Computed values

Q: What does HSE06, on the structure from r2SCAN give for ScCuRa2O4 (P4/mmm, #123)?
A: The ion-clamped dielectric constant from the HSE06 hybrid functional is 4.17.

Q: What does r2SCAN+rVV10 give for AgGaSnSe4 (I-4)?
A: The volumetric mass density is 5.44 g/cm^3, the energy relative to competing phases is 11 meV atom⁻¹ and the cohesive energy (E_coh) is 3.40 eV per atom.
Measurements on AgGaSnSe4 (tetragonal) find a density of 5.419 g/cm³ (calculated from X-ray cell).

Task: estimate the DFT (LDA) result for FeNdGe2 (P21/m, #11) (remark: 4f levels left out).
Answer: computed band-gap energy 0.00 eV

Q: What does r2SCAN+rVV10 give for a (0 0 1)-oriented surface of CdPbAg2Te3S (Cm, #8)?
A: The surface formation energy is 0.34 J/m².

Q: What does Boltzmann equation in r2SCAN+rVV10 give for Be4CdTe5 (I-4, #82) (temperature: 300)?
A: The isotropically averaged lattice contribution to the thermal conductivity at 300 K (vdW-corrected r2SCAN) is 11.8 W/m·K, the lowest principal lattice thermal conductivity at 300 K from the phonon Boltzmann equation with r2SCAN force constants is 11.40 W/m·K, the r2SCAN Boltzmann-transport lattice thermal conductivity anisotropy (highest/lowest direction) at 300 K is 1.05, the average frequency-normalised phonon linewidth at 300 K (Boltzmann transport, r2SCAN) is 0.57 % and the relative coherence contribution to the lattice thermal conductivity at 300 K (BTE, r2SCAN) is 0.70 %.

Q: What does the Boltzmann equation for a metal (on r2SCAN's electron-phonon coupling, with PBEsol's spin-orbit correction) give for Mo8Ta (I4/mmm, #139) (spin-orbit: if heavy)?
A: The intrinsic (phonon-limited) resistivity ρ at 300 K is 7.00 μΩ-cm, the minimum over directions of the phonon-limited resistivity ρ at 300 K (r2SCAN, with SOC correction if any) is 6.22 μΩ-cm, the resistivity anisotropy ρ_max/ρ_min (r2SCAN, with any spin-orbit correction) is 1.49, the electron mean free path at 300 K is 19.2 nm, the τ_Drude (300 K, r2SCAN, SOC-corrected where applicable) is 20.6 fs and the r2SCAN square-wire resistivity ρ (w = 8 nm, T = 300 K, any SOC correction included) is 18.9 μΩ-cm.

Task: estimate the DFT-r2SCAN result for a (0 0 1)-oriented surface of Cu7Ge3 (C2/m, #12).
Answer: work function 4.73 eV

Q: What does BSE on r2SCAN give for MgCN2 (R-3m)?
A: The N K-edge linear dichroism is 6.68 Mb and the BSE core-exciton binding energy of the first N K-edge peak is 3.0 eV.

Q: What does DFT-r2SCAN give for inverse spinel SnZn2O4 (Imma, #74)?
A: The incompressibility is 163 GPa.
When SnZn2O4 (inverse cubic spinel, Fd-3m) is measured, the bulk modulus is 150 GPa (300 K, high-pressure synchrotron powder XRD).

Q: What does DFT-r2SCAN give for InSr3 (P63/m, #176)?
A: The magnetization M is 0.00 μ_B/atom.

Q: What does r2SCAN+rVV10 give for Ga4Te3S (P63mc, #186)?
A: The V/N is 28.1 Å3/atom.

Task: estimate the TASK result for Mg3Se2S (Cmc21, #36).
Answer: computed band-gap energy 5.33 eV

Task: estimate the DFT-r2SCAN result for a (01-11)-oriented surface of Zr2Sc6O (P-3m1, #164).
Answer: surface formation energy 1.44 J/m²

Task: estimate the HSE06 with spin-orbit coupling where it matters, over all directions result for cubic SnO2 (Pa-3, #205).
Answer: effective mass of electrons 0.20 m_e
In experiments on SnO2 (P42/mnm), the electron mass is 0.3 m_e (density-of-states).

Q: What does DFT-HSE06 give for GaNiKF6 (P312, #149)?
A: The Λ50 at 300 K (phonon BTE, HSE06) is 12.2 nm and the HSE06-BTE ratio of four-phonon to total scattering for heat-conducting modes at T = 300 K is 12.7 %.

Q: What does r2SCAN with spin-orbit coupling give for PdMgTe (F-43m, #216)?
A: The signed inversion gap at the r2SCAN level (positive if normal, negative if inverted) is -1.38 eV.